| Compound | Symmetry | Case | Theory | Remark | Result | observed |
|---|---|---|---|---|---|---|
| Li2MnO2 | P-3m1 | - | LDA | - | largest spin moment on one atom 4.279 μB | - |
| CuMnO12Ti2Y4 | #2 | under biaxial strain of -1.5% in the (001) plane | PBE | - | largest spin moment on one atom 3.603 μB; energy relative to the unstrained cell 4.586 meV/atom; mean in-plane stress, positive in tension -3.950 GPa | - |
| Cr4MgNiO8 | #216 | - | HSE06 | - | largest spin moment on one atom 2.915 μB | - |
| MnSe | #119 | - | WC | - | largest spin moment on one atom 3.904 μB | - |
| LiO6TiV2 | #8 | - | PBE+U | - | largest spin moment on one atom 1.677 μB | - |
| SrRuO2S | P4/mmm | - | PBEsol | doubtful | largest spin moment on one atom 0.268 μB | - |
| F13Mn4Rb | #82 | - | r2SCAN | - | largest spin moment on one atom 3.760 μB | - |
| B2Cu2O6Sr | #140 | under biaxial strain of +3% in the (100) plane | RPBE+U | not the ground state; doubtful | largest spin moment on one atom 0.718 μB | - |
| crednerite CuMnO2 | - | strained +1.8% in shear between [001] and [010] | HSE06 | not the ground state | largest spin moment on one atom 3.352 μB | unstrained CuMnO2 (C2/m): ordered moment 3.03 μB (for Mn, 4 K, neutron powder diffraction) |
| MnPtF6 | R-3 | - | r2SCAN+rVV10 | not the ground state | largest spin moment on one atom 4.014 μB | - |
| BO9V5 | #36 | - | PBE+U | - | largest spin moment on one atom 1.940 μB | - |
| ilmenite-type MnO3Sn | #148 | 2.5 GPa | revPBE | - | largest spin moment on one atom 4.547 μB | - |
| VLiI2F | C2/m | on the lattice of VCuI2F | LDA | - | largest spin moment on one atom 2.635 μB | - |
| NaFeO2 | R-3m | spins alternating (10-11) planes | WC | - | largest spin moment on one atom 1.036 μB | NaFeO2 (β, Pna21): ordered moment 4.2 μB (for Fe, 290 K) |
| Cu2NbO8V3 | #166 | - | r2SCAN | - | largest spin moment on one atom 1.830 μB | - |
| Co2O9Te3 | #176 | - | PBE+U | - | largest spin moment on one atom 3.080 μB | - |
| Hf2O8TiW | #47 | - | HSE06 | - | largest spin moment on one atom 1.666 μB | - |
| O6Pb2SbV | #25 | - | HSE06 | - | largest spin moment on one atom 1.271 μB | - |
| Cl2Fe | #12 | under biaxial strain of +3% in the (001) plane | PBEsol | not the ground state | largest spin moment on one atom 3.373 μB | unstrained Cl2Fe (hexagonal, R-3m): ordered moment 4.4 μB (for Fe, neutron diffraction) |
| Cl4CoLi2 | #65 | -4.5% biaxial strain in (001), no Poisson relaxation | PBEsol | - | largest spin moment on one atom 2.432 μB | unstrained Cl4CoLi2 (Cmmm): ordered moment 2.1 μB (for Co, 1.5 K, zero-field neutron powder diffraction) |
| F4MnNa2 | #139 | - | HSE06 | - | largest spin moment on one atom 4.595 μB | - |
| Y6Fe4Pd13 | Im-3m | - | PBE | - | largest spin moment on one atom 3.020 μB | - |
| AgAlCr4S8 | #216 | - | PBE | - | largest spin moment on one atom 2.917 μB | - |
| FeLi2P2S6 | #149 | - | PBE | - | largest spin moment on one atom 3.232 μB | - |
| CrCuO2 | #12 | - | PBE | - | largest spin moment on one atom 2.639 μB | CrCuO2 (R-3m): ordered moment 2.8 μB (for Cr, give or take 0.2, the largest moment of an elliptical helix, at 5 K, by neutron diffraction, on a single crystal) |
| Cr6NaO13Ti2 | #148 | - | PBE+U | - | largest spin moment on one atom 3.100 μB | - |
| CuNd2O4 | #139 | under biaxial strain of -1.5% in the (001) plane | HSE06 | - | largest spin moment on one atom 2.798 μB | unstrained CuNd2O4 (I4/mmm): ordered moment 1.3 μB (for Nd, 0.4 K, neutron diffraction) |
| BaCrCuF7 | #5 | - | PBE+U | - | largest spin moment on one atom 2.900 μB | - |
| PdNi | Pmmn | spins alternating (010) planes | PBE | - | largest spin moment on one atom 0.377 μB; energy relative to the ferromagnetic start 85.56 meV per Ni atom | - |
| Hf3S8V | #164 | under biaxial strain of -1% in the (0001) plane | LDA | - | largest spin moment on one atom 1.070 μB | - |
| B2Fe6Sn5 | #38 | - | PBE | - | largest spin moment on one atom 1.410 μB | - |
| AlBi2FeO6 | #148 | - | PBE | - | largest spin moment on one atom 3.978 μB | - |